Calculated properties

Ba2LaRuO6 (R-3, #148) by DFT (LDA) (remark: not the ground state) -> magnetic moment per atom 0.28 μB per atom
FeRhCoSi (F-43m, #216) by r2SCAN+SOC -> magnetic moment per atom 1.39 μB per atom
dicobalt boride (I4/mcm, #140) by MS1 -> magnetic moment per atom 0.85 μB per atom [measured: saturation moment per atom = 0.507 μB (Al2Cu type, bulk magnetic measurements)]
CoSn2I6 (C2/m, #12) by PBEsol+SOC -> magnetic moment per atom 0.33 μB per atom
PtNi (R-3m, #166) by DFT (r2SCAN) -> magnetic moment per atom 0.56 μB per atom [measured: Ni0.5Pt0.5 (alloy, Fm-3m): saturation moment per atom = 0.22 μB (average moment per atom)]
Sr2FeO2F2 (I4/mmm), -3.6% uniaxial strain along [110] by TM -> magnetic moment per atom 0.48 μB per atom
FeCoGe4 (Cmmm, #65) by r2SCAN+rVV10 -> magnetic moment per atom 0.17 μB per atom
manganese hexafluorozirconate (R-3, #148), in the unit cell of MnVF6 by r2SCAN+rVV10 -> magnetic moment per atom 0.62 μB per atom
LuScTi4Co6 (I4/mmm, #139), at 7.5 GPa by LDA (VWN) -> magnetic moment per atom 0.00 μB per atom
AgCo2BO4 (I-42m, #121) by DFT (r2SCAN) (remark: not the ground state) -> magnetic moment per atom 0.75 μB per atom
gadolinium nickel borocarbide (I4/mmm, #139) by DFT-PBEsol -> magnetic moment per atom 1.17 μB per atom [measured: saturation moment per atom = 1.2 μB (single crystal, in a saturating field, 1.5 K, extraction magnetometry)]
Co3NiCu8 (P-3m1, #164) by DFT (r2SCAN) -> magnetic moment per atom 0.49 μB per atom